DFT results

| crystal | space group | system | observed | theory | remark | result |
|---|---|---|---|---|---|---|
| Zn2YKSb2 | Pmm2, #25 | under 3 GPa | - | GGA-PBE | - | mean atomic volume 24.6 A^3/atom |
| CrSr3O5 | I4/mcm, #140 | - | - | PBE+U | - | net spin moment 0.22 Bohr magnetons per atom |
| rhombohedral germanium(II) telluride | - | (10-10) in-plane biaxial strain of -1.6% | - | HSE | - | computed Eg (direct) 0.619 eV |
| In2GaAlSb4 | Cm | +3% biaxial strain in the (001) plane | - | LDA | - | E_strained − E_unstrained 14.27 meV/atom; average in-plane stress (σxx + σyy)/2 (tensile > 0) 2.401 GPa |
| CdKSb | P4/nmm, #129 | +3% (001) biaxial strain, out-of-plane dimension fixed | - | PBE0 | - | computed band gap 0.00 eV |
| SnPbSeTe | P4/mmm, #123 | (001) in-plane biaxial strain of -3% | - | PET-OMat-S (machine-learned potential) | - | E_strained − E_unstrained 22.71 meV/atom; average in-plane stress (σxx + σyy)/2 (tensile > 0) -4.136 GPa |
| ordered HgS0.4Se0.4Te0.2 | I-4m2, #119 | Imm2 chemical order, 57% hetero-pairs | - | PET-OMat-S (machine-learned potential) | - | total energy minus that of the Imm2 configuration in which 29% of pairs are unlike -0.284 meV/atom |
| Ti2SiSn | P-6m2 | - | - | GGA-PBEsol | - | mean atomic volume 17.1 A^3/atom |
| ordered Ge0.5Sn0.5Se2 | - | freestanding sheet, biaxial strain ε∥ = +0.8% | - | PBE0@PBE | - | VBM depth below vacuum 6.77 eV |
| GaMn3 | Fm-3m, #225 | same cell size and shape as Mn3Si | - | GGA-PBEsol | - | mean nearest-neighbor separation 2.417 Å; mean distance d_avg of the 8 nearest atoms from the Ga site 2.417 Å |
| Cu6Zn | R-3m | +3% biaxial strain in the (0001) plane | - | GGA-PBEsol | - | mean atomic volume 12.1 A^3/atom |
| PbZrO3 (lead(II) zirconate) | P4mm, #99 | - | - | r2SCAN+rVV10 | - | relative total energy (I4/m phase taken as zero) -64.05 meV/atom |
| Be4Se3S | P-43m | -2% biaxial strain in the (111) plane | - | PET-OMat-S (machine-learned potential) | - | minimum optical phonon frequency ω_min at the Γ point (imaginary modes negative) 140.9 cm⁻¹ |
| TaTiGe2Si2 | F222, #22 | - | - | PW91 | - | formation energy per atom -0.37 eV per atom |
| MnSc2S4 | Fd-3m, #227 | -0.8% [001] uniaxial strain | unstrained MnSc2S4 (Fd-3m): volume = 21.30 Å³/atom (diffraction) | GGA-PBE | - | mean atomic volume 21.3 A^3/atom |
| TaSbO5 | Pm, #6 | (100) in-plane biaxial strain of -1.6% | - | HSE06@PBE | - | computed Eg (direct) 4.396 eV |
| tetragonal BaNi2As2 | I4/mmm | +2.4% uniaxial strain along [110] | - | GGA-PBE | - | DOS near EF (about ±0.2 eV) 0.731 states/eV per atom |
| TaTiSi2 | P-6m2, #187 | +2.4% [001] uniaxial strain | - | MACE-MPA-0 (machine-learned potential) | - | minimum optical phonon frequency ω_min at the Γ point (imaginary modes negative) 112.0 cm⁻¹ |
| Ge5Si2C3 | R3m, #160 | +1.2% shear, axes [0001] and [11-20] | - | GFN1-xTB (tight binding) | - | DOS near EF (about ±0.2 eV) 0.102 states/eV per atom; E_strained − E_unstrained -1.945 meV/atom; τ -0.684 GPa |
| ReAsF | P-6m2 | at 1 GPa | - | optB86b-vdW | - | DOS near EF (about ±0.2 eV) 0.705 states/eV per atom |
| ordered W0.5Mo0.5S2 | P-6m2, #187 | - | - | r2SCAN+D3(BJ)-ATM | - | ε(0) 11.2 |
| AlYLa2O6 | P3m1, #156 | - | - | GGA-PBEsol | - | hole effective mass (harmonic mean over directions) 3.889 m₀ |
| K4InTaCl12 | R-3m | - | - | HSE06@PBE | - | computed Eg (direct) 3.221 eV |
| Ca6O4SeS | P-3m1, #164 | - | - | GGA-PBEsol | - | volumetric mass density 3.478 g/cc; mean nearest-neighbor separation 2.505 Å; lattice constant a 3.581 Å; c lattice constant 17.86 Å; mean first-shell distance at the Ca site 2.507 Å |
| 4H-zinc monosulfide | P63mc, #186 | - | - | GGA-PBEsol | doubtful: it includes the strain energy of another functional's geometry | relative total energy (P3m1 phase taken as zero) 0.82 meV/atom |
| Re (rhenium) | P63/mmc, #194 | +3% strain along the [0001] axis, no transverse cell relaxation | - | GGA-PBE | without LO-TO splitting | highest-frequency Γ mode without LO–TO splitting 151 cm⁻¹ |
| TaSi2C3 | P3m1, #156 | (0001) in-plane biaxial strain of -0.5% | - | LDA | - | DOS near EF (about ±0.2 eV) 0.427 states/eV per atom |
| 1T-platinum(IV) selenide | - | (0001) in-plane biaxial strain of -1% | PtSe2 (1T, P-3m1): band gap = 0.62 eV (film, bilayer, scanning tunneling spectroscopy) | r²SCAN | - | computed band gap 0.00 eV |
| ZrTiSi4 | C2/m | -1.6% biaxial strain in the (100) plane | - | GGA-PBEsol | - | longest Si–neighbour distance in the first coordination sphere 2.871 Å; lattice strain Δd/d0 of the (100) planes 1.371 % |
| delafossite copper indium oxide | R-3m, #166 | (0001) in-plane biaxial strain of -1% | - | GGA-PBE | doubtful | average in-plane stress (σxx + σyy)/2 (tensile > 0) -1.780 GPa |
| Si3GeN4SeO | P1 | +1.5% biaxial strain in the (100) plane, other dimensions held | - | r²SCAN | - | computed band gap 4.11 eV |
| Cu2AgPt | P2/m, #10 | +2% (001) biaxial strain, out-of-plane dimension fixed | - | GGA-PBE | - | DOS near EF (about ±0.2 eV) 0.336 states/eV per atom; average Fermi velocity 7.480 10⁵ m/s |